Calculated properties

Crystal, Symmetry, Case, measured, Method, Remark, Formation enthalpy [eV per atom]
Fe3Mn, Cmmm, -, -, PET-OMat-S (machine-learned potential), -, 0.03
η-Zn2Mg, -, -, "formation enthalpy = -32.7 kJ/mol (298 K, tin solution calorimetry)", PET-OMAD-S (machine-learned potential), -, -0.15
HfTaSe4, P-6m2, -, -, PBE+D3(BJ), -, -0.96
NbAlCr2Se6, R3, -, -, rSCAN, doubtful: it includes the strain energy of another functional's geometry, -0.80
ZnHg3Te4, Cm, -, -, DFT-PBE, doubtful: it includes the strain energy of another functional's geometry, -0.24
SrCo5In, R-3m, -, -, DFT-PBE, -, 0.13
NbTi3Si8, Cm, -, -, DFT (r2SCAN), -, -0.52
AlN, Fm-3m, -, "AlN (P63mc): formation enthalpy = -318 kJ/mol (298 K, Kubaschewski thermochemical tables)", PET-OMat-S (machine-learned potential), -, -1.29
YLa5O9, R3, -, -, rSCAN, doubtful: it includes the strain energy of another functional's geometry, -3.77
ZnCsAs3O6, R3, -, -, DFT-PBEsol, -, -1.30
VTiW2S8, Pmm2, -, -, MACE-MPA-0 (machine-learned potential), doubtful: it includes the strain energy of another functional's geometry, -0.86
GaFe3Zr2, P6_3/mmc, -, -, DFT-PBE, -, -0.39
MoWS2Se2, -, 2D slab, -, PET-OMat-S (machine-learned potential), -, -0.74
SiGeO4, Cmmm, -, -, DFT-PBE, -, -2.04
Pt2Ir2Mo3W, Pmm2, -, -, rSCAN, doubtful: it includes the strain energy of another functional's geometry, -0.33
Tl2Ni9Mn12P6, Fm-3m, -, -, DFT-PBE, -, -0.20